Calculated properties

Crystal, Space group, Method, Result
Cu6Cd6Al5GeS18, #6, HSEsol, net magnetic moment 0.00 μB per atom
TlSbO4, C2/c, r2SCAN, formation energy -1.14 eV per atom
CaLu2O4, #63, "a hybrid's calculation of manganese's light (HSE06 ΔSCF on r2SCAN+U's structure, scaled to measurement)", energy of Mn²⁺'s emission 1.68 eV
Ta35WN18(310) slab, #8, r2SCAN, surface energy 3.03 J/m²
LaBO3 (lanthanum borate), #15, "PBEsol, at the ground state's structure", estimated depth of Ce³⁺'s 5d level below the conduction band 0.59 eV
SnV2O7, #205, r2SCAN, density 3.27 g/cm³; energy above competing phases 0 meV/atom; cohesive energy 5.54 eV/atom
Si3C2N6, #167, HSE06, formation energy -0.25 eV per atom
AgSc31Se32S16, #1, r2SCANh, net magnetic moment 0.00 μB per atom